Within LDA, ordered HfS0.5Se1.5 (P3m1) is found to have a computed direct band gap of 1.071 eV. Experimentally, HfS0.5Se1.5 (alloy, P-3m1) has a band gap of 1.35 eV (300 K, optical absorption edge).